First-principles data

Q: What does DFT-PBEsol give for the (110) surface of Fe2CoAl (space group F-43m) (8.0 Å film)?
A: The net magnetization is 1.38 μB per atom.

In the lab, As2Zn (P21/c) shows a volume of 23.29 Å³/atom (diffraction).
Q: What does DFT-PBEsol give for As2Zn (space group Pna2_1)?
A: The atomic volume is 23.1 Å3/atom.

Task: estimate the DFT-HSE06 result for W substituting for Nb in NiAs-type NbS (sublattice concentration 1/24).
Answer: DOS near EF (about ±0.4 eV) 0.506 states/eV per atom

Q: What does DFT-PBEsol give for the (010) facet of ordered In0.6Ga0.4As0.8Sb0.2 (space group Cm) (8.5 Å thin film)?
A: The γ_surf is 0.54 J/m2.

Q: What does HSE12 give for the (110) facet of Ga4RhSc5 (space group P4/mmm) (9.3 Å thin film) (remark: doubtful: it includes the strain energy of another functional's geometry)?
A: The γ_surf is 1.34 J/m2.

Task: estimate the OFR2 result for ordered Hf0.25Zr0.75Sb0.5As0.5 (space group P3m1).
Answer: DOS near EF (about ±0.4 eV) 0.335 states/eV per atom

Task: estimate the DFT-HSE06 result for a neutral Tl-on-Ba antisite in Ba2TlNbO6 (space group R-3) (30-atom cell, from the pure elements) (remark: doubtful: it includes the strain energy of another functional's geometry).
Answer: formation energy 6.48 eV

Q: What does DFT-r2SCAN give for the (11-20) surface of AuCu5Sn6 (space group P-31m) (3.6 Å film)?
A: The γ_surf is 0.67 J/m2.

Q: What does DFT-HSE06 give for MnNiSn (space group P6_3/mmc) (remark: doubtful: it includes the strain energy of another functional's geometry)?
A: The formation energy is -0.24 eV per atom.

Task: estimate the DFT-HSE06 result for the (100) facet of AuCsSe3 (space group C2/c) (9.1 Å thin film).
Answer: mean distance to the closest neighbouring atom 2.643 angstrom, slab thickness between the outermost nuclei 7.513 angstrom and min. internuclear distance 2.357 angstrom

Task: estimate the r2SCAN+D3(BJ) result for a neutral Hg vacancy (5-fold site) in Hg2OCl (space group C2/c) (32-atom cell, from the pure elements).
Answer: formation energy 2.67 eV

Task: estimate the M06-SX result for Ga substituting for B (site 2 of 3) in B3KS5 (space group P1) (sublattice concentration 1/12).
Answer: calculated largest energy gap near the Fermi level 3.921 eV and calculated gap between the highest occupied and lowest unoccupied levels 3.921 eV

Task: estimate the DFT-r2SCAN result for the (010) facet of ordered Mg0.75Zn0.25O (space group Cm) (8.2 Å thin film).
Answer: γ_surf 1.46 J/m2

Task: estimate the DFT-r2SCAN result for the (001) facet of Al2AuCa (space group Cmcm) (14.0 Å thin film).
Answer: DOS near EF (about ±0.2 eV) 0.533 states/eV per atom

Task: estimate the DFT-PBEsol result for Ag5Cu4 (space group P-3m1).
Answer: formation energy 0.09 eV per atom

Task: estimate the vdW-DF2 result for neutral interstitial B in Ga3La2SnZn4 (space group P-4m2) (30-atom supercell).
Answer: DOS near EF (about ±0.4 eV) 0.373 states/eV per atom